crystal & space group & case & functional & computed band gap [eV] & expt. \\
\hline
Ag2BiGaO4 & P-3m1 & - & GW (G₀W₀@PBE) & 1.3 & - \\
GaAlN2 & P3m1 & +3.6% uniaxial strain along [1-100] & HSE06@PBE & 3.6 & - \\
ordered Si₀.₅Ge₀.₅ & C2/m & - & optB88-vdW & 0.5 & Si0.5Ge0.5 (alloy, amorphous): optical gap 1.43 eV (film, hydrogenated a-Si,Ge:H, about 50 at.% Ge, magnetron sputtered, Tauc plot) \\
ordered ZnSe₀.₇₅Te₀.₂₅ & P3m1 & - & HSE06 & 1.6 & - \\
TiSnPb₂O₆ & P4/mmm & - & PW91 & 1.9 & - \\
HgPbSeTe & P6₃mc & (0001)-plane biaxial strain: +2.4%, cell clamped out of plane & HSE06 & 0.6 & - \\
beta-Mg2P2O7 & C2/m & +1.6% biaxial strain in the (001) plane & PBE0@PBE & 8.0 & - \\
ReHfBa₂O₆ & P4/mmm & - & PBEsol & 0.0 & - \\
tetragonal zirconium oxide & - & -0.8% [100] uniaxial strain & LDA & 4.0 & unstrained ZrO2 (tetragonal, P42/nmc): band gap 5.8 eV \\
cubic K2SnBr6 & Fm-3m & on the lattice of K2SeBr6 & PBE0@PBE & 2.9 & - \\
cubic boron monoarsenide & F4̄3m & - & HSE06@PBE & 1.9 & band gap 1.82 eV (zincblende) \\
O3-RhNaO₂ & - & under biaxial strain of +0.75% in the (0001) plane & PBEsol & 1.1 & unstrained RhNaO2 (R-3m): band gap 1.8 eV (298 K, UV-vis diffuse reflectance) \\